Crystal, Space group, Case, expt., Theory, Remark, Result
Sb2CrO2Te3, I4/mmm, -, -, r2SCAN meta-GGA, -, "near-Fermi-level density of states (DOS, window half-width ≈ 0.2 eV) 0.494 states/eV per atom; spin polarization near EF 17.92 %; largest local magnetic moment (spin contribution) 3.423 μ_B"
Pt4Se3S5, Pm, -, -, BEEF-vdW, doubtful: it relaxed to a cell whose proportions differ from the given one's by over 8%, harmonic mean of the directional hole effective masses 1.762 mₑ; Voigt–Reuss–Hill shear modulus 15.71 GPa; polycrystalline Young's modulus (Hill) 39.34 GPa; maximum phonon frequency at Γ (simulation cell) 315.8 1/cm; ΔH_mix relative to PtS₂ (R-3m) and PtSe₂ (R-3m) 5.953 meV per atom; Hill-averaged Poisson ratio 0.252
ordered In₀.₈Al₀.₂As₀.₈Sb₀.₂, No. 160, -, -, r2SCAN+rVV10+SOC, -, ΔEf -0.33 eV atom⁻¹
VRhGa, I4mm, -, -, MACE-MPA-0 (machine-learned potential), -, Voigt–Reuss–Hill shear modulus 74.65 GPa; polycrystalline Young's modulus (Hill) 192.8 GPa; elastic stiffness c11 264.6 GPa; elastic stiffness c12 87.33 GPa; elastic stiffness c13 120.1 GPa; elastic stiffness c33 203.8 GPa
B-Ta₂O₅, -, at 6 GPa, Ta2O5 (Pmmm) at ambient pressure: volume 12.73 Å³/atom (diffraction), r2SCAN meta-GGA, -, volume 11.5 A^3/atom
NbMo₅, No. 123, -, -, DFT (PBEsol), -, B0 264 GPa
HgAlGaSe2, C2/m, -, -, DFT (PBEsol), -, mass per unit volume 5.701 g/cc; nearest-neighbor distance averaged over all atoms 2.693 Å; a 22.15 Å; length of lattice vector b 3.728 Å; c 6.453 Å; β (conventional cell) 95.55 deg
CaScPt2Ga2, P-3m1, -, -, r2SCAN meta-GGA, -, resistivity ρ at 300 K 23.4 micro-ohm cm
Cs2BaCa2Se4, C2/m, -, -, r2SCAN meta-GGA, -, "orientationally averaged electronic relative permittivity εr,∞ 3.749; directionally averaged long-wavelength refractive index 1.936"
WRuNi2, I-4m2, -, -, HSE06 hybrid DFT, -, B0 297 GPa
Cd₄MnSe₂Te₃, No. 44, -, -, r2SCAN+rVV10, not the ground state, ΔEf -0.59 eV atom⁻¹
Pb4ZnS2Te3, R3m, -, -, PET-MAD-S 1.6 (machine-learned potential), without LO-TO splitting, ω_max(Γ) 240 1/cm
Cu₂Ag, No. 227, -, -, DFT (PBEsol), -, resistivity ρ at 300 K 4.2 micro-ohm cm
Ta₂MoN₃, No. 155, +2% uniaxial strain along [0001], -, r2SCAN meta-GGA, -, a 5.035 Å; c 8.738 Å; mass per unit volume 12.98 g/cc; nearest-neighbor distance averaged over all atoms 2.214 Å; shortest N–neighbor distance in the first coordination shell 2.210 Å; maximum distance from N to its first-shell neighbors 2.230 Å
Sb₄Se₃, No. 166, +1% uniaxial strain along [1-100], -, rev-vdW-DF2, -, min. optical phonon freq. at Γ (imag. as negative) 31.67 1/cm
ZrClBr2, Ama2, -, -, rVV10, -, "near-Fermi-level density of states (DOS, window half-width ≈ 0.4 eV) 0.700 states/eV per atom; maximum phonon frequency at Γ (simulation cell) 296.2 1/cm"
β-InCl, -, -, -, r2SCAN meta-GGA, -, min. optical phonon freq. at Γ (imag. as negative) 21.63 1/cm
ordered MoGe₀.₂₅Sn₀.₇₅, No. 215, -, -, SCAN, -, magnetic moment 1.02 μB per atom
InGaAlN3, P3m1, -1% biaxial strain in the (11-20) plane, -, DFT (PBEsol), -, calculated smallest direct gap 0.811 eV
HfS, No. 109, -2% biaxial strain in the (001) plane, -, BEEF-vdW, -, calculated band gap 0.00 eV
ordered Na₀.₅Li₀.₅TaS₂, No. 164, -0.5% biaxial strain in the (0001) plane, -, PET-OMAD-S (machine-learned potential), -, elastic strain energy 0.577 meV per atom; mean in-plane stress (negative in compression) -1.134 GPa
SrLaAg₂Sb₂, No. 164, -, -, r2SCAN meta-GGA, -, ΔEf -0.87 eV atom⁻¹
HfSiSe₄, No. 141, -, -, HSE06 hybrid DFT, -, volume 24.3 A^3/atom
TiCu5, F-43m, -, -, EAM (force field), without LO-TO splitting, ω_max(Γ) 390 1/cm